First-principles data

| Compound | Space group | System | experiment | Functional | Remark | Result |
|---|---|---|---|---|---|---|
| GaAlNSb | P3m1 | - | - | DFT-LDA | doubtful | avg. Fermi velocity vF 5.409 10⁵ m/s |
| β-PtO₂ | - | -2.4% (001) biaxial strain | PtO2 (Pnnm): a = 4.484, b = 4.539, c = 3.136 Å (experimental value quoted from Range et al. 1987, on the paper's own axes); unstrained PtO2 (P-3m1): density 10.2 g/cm³ | GGA-PBE | - | a 4.437 angstrom; unit-cell edge length b 4.485 angstrom; unit cell dimension c 3.232 angstrom; crystal density 11.72 g cm⁻³; avg. NN distance rNN 2.000 angstrom; smallest first-neighbour distance of platinum 2.000 angstrom |
| CoNiAl₂ | P4/mmm | -3.6% (110) biaxial strain | - | GGA-PBEsol | - | total magnetic moment per atom 0.00 μ_B/atom |
| MgCdZn2O4 | Amm2 | +2% uniaxial strain along [100], other dimensions held | - | GGA-PBE | - | avg. NN distance rNN 2.030 angstrom; smallest first-neighbour distance of zinc 2.004 angstrom; distance from zinc to the furthest atom in its first coordination sphere 2.086 angstrom |
| orthorhombic perovskite KNbO₃ | - | +0.75% [100]/[010] shear strain | - | PBE0 | - | calculated electronic band gap 4.08 eV |
| CdZn₄S₅ | P3m1 | +2% (0001) biaxial strain | - | Stillinger-Weber (force field) | - | elastic strain energy 7.104 meV atom⁻¹; average in-plane stress (σxx + σyy)/2 (tensile > 0) 2.834 GPa |
| Al₅As₄Sb | I4̄m2 | -1% (001) biaxial strain | - | GGA-PBEsol | - | a 4.050 angstrom; unit cell dimension c 29.12 angstrom; crystal density 3.869 g cm⁻³; avg. NN distance rNN 2.481 angstrom; smallest first-neighbour distance of aluminum 2.466 angstrom; distance from aluminum to the furthest atom in its first coordination sphere 2.609 angstrom |
| Pd₂Te₂SeS | Pm | - | - | PET-MAD-S 1.6 (machine-learned potential) | - | lowest optical-branch frequency at the BZ center (negative for an imaginary mode) 78.09 1/cm |
| stannite Cu₂MnSnS₄ | I4̄2m | +1.5% (001) biaxial strain | - | GGA-PBEsol | - | relative change in the (001) interplanar spacing -2.028 % |
| AlBAs₂ | R3m | +1.2% strain applied along the [11̄00] axis | - | HSE06@PBE | - | calculated electronic band gap 1.09 eV |
| L12 ScPd₃ | - | - | - | PET-MAD-S 1.6 (machine-learned potential) | - | polycrystalline longitudinal sound velocity 4.751 km s⁻¹; speed of sound (shear waves, polycrystal) 2.526 km s⁻¹; elastic-constant Debye temperature TD 335.6 K |
| Ga₂AlAsSb₂ | Imm2 | biaxially strained by -3% in the (001) plane, cell otherwise fixed | - | PBE0@PBE | - | calculated electronic band gap 1.70 eV |
| CaZrO₃ | P4mm | - | - | GW (G0W0@PBE) | - | calculated electronic band gap 4.94 eV |
| GaAl₂P₂As | Imm2 | - | - | DFT-LDA | - | calculated electronic band gap 1.30 eV |
| Be₃CdO₄ | Amm2 | - | - | HSEsol | - | calculated minimum direct band gap 3.735 eV |
| SrMnSn₂ | I4/mmm | - | - | GGA-PBE | not the ground state | volume per atom 28.5 A^3/atom |
| ZrHfC2 | P4/mmm | - | - | PET-OMAD-S (machine-learned potential) | - | volume per atom 12.5 A^3/atom |
| L12 NbRu₃ | Pm3̄m | under 10 GPa pressure | NbRu3 (phase not stated) at ambient pressure: band gap 0 eV (a metal, no gap) | rVV10 | - | calculated electronic band gap 0.00 eV |
| ZnSnO₃ | R32 | - | ZnSnO3 (phase not stated): band gap 3.5 eV (1e+20 carriers per cm³) | r²SCAN | - | calculated electronic band gap 1.72 eV |
| orthorhombic PdSi | - | +0.75% (001) biaxial strain | - | GGA-PBE | - | distance from silicon to the furthest atom in its first coordination sphere 2.804 angstrom; relative change in the (001) interplanar spacing -0.793 % |
| TiCrC₂ | R3̄m | +0.8% (112̄0) biaxial strain | - | SevenNet-l3i5 (machine-learned potential) | - | volume per atom 9.3 A^3/atom |
| Ga₃PAs₂ | P3m1 | - | - | PET-MAD-S 1.6+D3(BJ) (machine-learned potential) | - | volume per atom 21.6 A^3/atom |
| Pb2HfSnO6 | P4/mmm | - | - | HSE06@PBE | - | calculated electronic band gap 3.62 eV |
| VOCl | Pmmn | -0.8% (001) biaxial strain | - | vdW-DF2 | - | total magnetic moment per atom 0.67 μ_B/atom |
| AuO₂ | Fd3̄m | - | - | TPSS | doubtful | density of states N(E) averaged over approximately EF ± 0.4 eV 0.861 states/eV per atom |
| cubic LaAlO3 | Pm-3m | +2% biaxial strain in the (001) plane, other dimensions held | - | revPBE+D3(BJ) | - | elastic strain energy 11.99 meV atom⁻¹; average in-plane stress (σxx + σyy)/2 (tensile > 0) 8.451 GPa |
| B2 HfRu | Pm-3m | - | volume 16.77 Å³/atom (diffraction) | GGA-PBE | - | volume per atom 17.0 A^3/atom |
| Na₉Ga₄ | Cmcm | +2% (001) biaxial strain | - | r²SCAN | doubtful | density of states N(E) averaged over approximately EF ± 0.4 eV 0.363 states/eV per atom |
| SnSiO₄ | Cmmm | -1.6% strain applied along the [100] axis | - | r²SCAN | - | calculated minimum direct band gap 3.131 eV |
| AlB₂N₃ | P6₃mc | -0.5% (0001) biaxial strain | - | DFT-LDA | - | lowest optical-branch frequency at the BZ center (negative for an imaginary mode) 120.9 1/cm; direction-averaged optical dielectric constant 4.841 |
| CdSnGe₂O₇ | C2 | - | - | MACE-MPA-0+D3(BJ) (machine-learned potential) | - | shear modulus (VRH average) 42.17 GPa; modulus of elasticity (Hill average) 113.7 GPa; isotropic Poisson ratio (VRH) 0.348; polycrystalline longitudinal sound velocity 5.681 km s⁻¹; speed of sound (shear waves, polycrystal) 2.741 km s⁻¹; elastic-constant Debye temperature TD 388.8 K |
| α-Ti | P6₃/mmc | biaxially strained by +2.4% in the (0001) plane, cell otherwise fixed | - | WC | - | density of states N(E) averaged over approximately EF ± 0.2 eV 1.107 states/eV per atom; avg. Fermi velocity vF 2.677 10⁵ m/s |